Computed values

Calculations on CO (Pnma) (under an applied pressure of 0.5 GPa) with evGW0@PBEsol (remark: doubtful: the result may owe much to the strain of another method's geometry) yield a reflectance at 589 nm of 1.990 %, a refractive index at 589 nm of 1.329, a refractive index at 193 nm of 1.373 and an extinction coefficient at 193 nm of 0.000. Experiment gives CO (P213) a refractive index of 1.3 (film, at 632.8 nm, 20 K, laser interferometry).
Calculations on Y4PSe2O (P2/m) with PBEsol yield a reflectance at 589 nm of 27.43 %, a refractive index at 589 nm of 1.776, an extinction coefficient at 589 nm of 1.444, a refractive index at 193 nm of 2.016 and an extinction coefficient at 193 nm of 1.931.
Calculations on the silver tin thallium sulfide AgSnTlS3 (Cmcm) (biaxial ε∥ = +0.8%, (001) plane) with PBEsol yield a reflectance at 589 nm of 45.13 %, a refractive index at 589 nm of 4.491, a refractive index at 193 nm of 1.365 and an extinction coefficient at 193 nm of 1.948.
Calculations on W2RuCo3 (R-3m) with PBEsol yield a reflectance at 589 nm of 66.38 %, a refractive index at 589 nm of 3.155 and a refractive index at 193 nm of 1.160.
Calculations on the strontium oxide SrO (P6_3/mmc) with TASK yield a reflectance at 589 nm of 7.998 %, a refractive index at 589 nm of 1.789, an extinction coefficient at 589 nm of 0.000, a refractive index at 193 nm of 2.157 and an extinction coefficient at 193 nm of 0.190. In the lab, SrO (rock-salt, Fm-3m) shows a refractive index of 1.87 (at 589 nm).
Calculations on the chromium nickel gallium carbide Cr4NiGaC2 (P-6m2) (+0.75% axial strain in the [11-20] direction) with PBEsol yield a reflectance at 589 nm of 60.13 %, a refractive index at 589 nm of 3.328, an extinction coefficient at 589 nm of 3.829, a refractive index at 193 nm of 1.631 and an extinction coefficient at 193 nm of 2.866.
With G0W0+BSE, we obtain for pyrite-type GeN2 (Pa-3) (ε = -3% along [111], all other strain components zero) a reflectance at 589 nm of 18.75 % and a refractive index at 589 nm of 2.527.
Calculations on Zn2Hg2S3Te (P4mm) with r2SCAN yield a reflectance at 589 nm of 27.38 %, a refractive index at 589 nm of 2.993, an extinction coefficient at 589 nm of 0.736, a refractive index at 193 nm of 1.943 and an extinction coefficient at 193 nm of 1.892.
Calculations on YAu4Li2 intermetallic (I4/mmm) (lattice fixed to that of YAu4Ag2) with r2SCAN yield a reflectance at 589 nm of 51.32 %, a refractive index at 589 nm of 2.455, an extinction coefficient at 589 nm of 2.870, a refractive index at 193 nm of 0.925 and an extinction coefficient at 193 nm of 1.739.
Calculations on karelianite (V2O3) (biaxial ε∥ = -1%, (11-20) plane) with r2SCAN yield a reflectance at 589 nm of 11.90 %, a refractive index at 589 nm of 1.763, an extinction coefficient at 589 nm of 0.609, a refractive index at 193 nm of 2.667 and an extinction coefficient at 193 nm of 1.045.
Calculations on CuSnAgIn intermetallic (Pmm2) with SOGGA11 (remark: doubtful) yield a reflectance at 589 nm of 81.15 % and a refractive index at 589 nm of 1.406.
With PBEsol, we obtain for the mercury selenide HgSe (P6_3/mmc) a reflectance at 589 nm of 32.12 %, a refractive index at 589 nm of 3.172, a refractive index at 193 nm of 1.509 and an extinction coefficient at 193 nm of 1.612. In experiments on HgSe (F-43m), the refractive index is 3.46 (at 589 nm).
Calculations on the copper indium aluminum selenide Cu2InAlSe4 (Ama2) with r2SCAN yield a reflectance at 589 nm of 26.55 %, a refractive index at 589 nm of 3.011, an extinction coefficient at 589 nm of 0.555, a refractive index at 193 nm of 2.311 and an extinction coefficient at 193 nm of 2.001.
Calculations on Zn2Pb2SeTe3 (P-4m2) (under an applied pressure of 1.5 GPa) with PBEsol yield a reflectance at 589 nm of 42.50 %, a refractive index at 589 nm of 3.985, an extinction coefficient at 589 nm of 1.694, a refractive index at 193 nm of 1.333 and an extinction coefficient at 193 nm of 2.051.
Calculations on ZrTi2V intermetallic (P4/mmm) with r2SCAN yield a reflectance at 589 nm of 51.90 %, a refractive index at 589 nm of 2.837, an extinction coefficient at 589 nm of 2.978, a refractive index at 193 nm of 0.900 and an extinction coefficient at 193 nm of 1.974.
Calculations on the cadmium mercury magnesium selenide CdHg3MgSe5 (Imm2) (under an applied pressure of 4.5 GPa) with PBEsol yield a reflectance at 589 nm of 31.04 %, a refractive index at 589 nm of 3.320 and an extinction coefficient at 193 nm of 1.757.
With rev-vdW-DF2, we obtain for As2SSe2 (C2/m) (under an applied pressure of 2 GPa) a reflectance at 589 nm of 58.82 %, a refractive index at 589 nm of 5.691, a refractive index at 193 nm of 0.900 and an extinction coefficient at 193 nm of 1.760. Measurements on As2SSe2 (amorphous) at ambient pressure find a refractive index of 2.7 (at 1550 nm).
With TASK, we obtain for the lead sulfide PbS (I4/mmm) a reflectance at 589 nm of 33.71 %, a refractive index at 589 nm of 3.751, a refractive index at 193 nm of 1.121 and an extinction coefficient at 193 nm of 2.090. When PbS (Fm-3m) is measured, the refractive index is 4.19 (at 6000 nm).
With mBEEF, we obtain for the strontium tungsten tin oxide Sr4WSnO8 (P4/mmm) a reflectance at 589 nm of 5.635 %, a refractive index at 589 nm of 1.621, an extinction coefficient at 589 nm of 0.038, a refractive index at 193 nm of 2.137 and an extinction coefficient at 193 nm of 0.543.
With HSE06, we obtain for K2H4CoSe2O10 (P-1) (lattice fixed to that of K2H4CoS2O10) a reflectance at 589 nm of 6.325 %, a refractive index at 589 nm of 1.672, an extinction coefficient at 589 nm of 0.000, a refractive index at 193 nm of 1.906 and an extinction coefficient at 193 nm of 0.122.
Calculations on 6H-SiC (applied [1-100]–[11-20] shear of +0.75%) with HSE06+BSE yield a reflectance at 589 nm of 20.96 % and a refractive index at 589 nm of 2.688. In the lab, unstrained SiC (6H, P63mc) shows a refractive index of 2.7.
With HLE17, we obtain for YAuZn4 intermetallic (F-43m) a reflectance at 589 nm of 73.05 %, a refractive index at 589 nm of 2.541, an extinction coefficient at 589 nm of 5.018, a refractive index at 193 nm of 0.635 and an extinction coefficient at 193 nm of 1.984.
Calculations on the nickel aluminum selenide Ni5AlSe2 (I4/mmm) (biaxial ε∥ = +0.75%, (001) plane) with r²SCAN+D3(BJ) yield a reflectance at 589 nm of 57.74 %, a refractive index at 589 nm of 2.753, an extinction coefficient at 589 nm of 3.461, a refractive index at 193 nm of 1.682 and an extinction coefficient at 193 nm of 1.544.
Calculations on Pt5NiPd4 intermetallic (P4/mmm) (lattice fixed to that of Pt5NiCu4) with PBEsol yield a reflectance at 589 nm of 78.85 %, a refractive index at 589 nm of 1.918, an extinction coefficient at 589 nm of 5.269, a refractive index at 193 nm of 1.089 and an extinction coefficient at 193 nm of 1.481.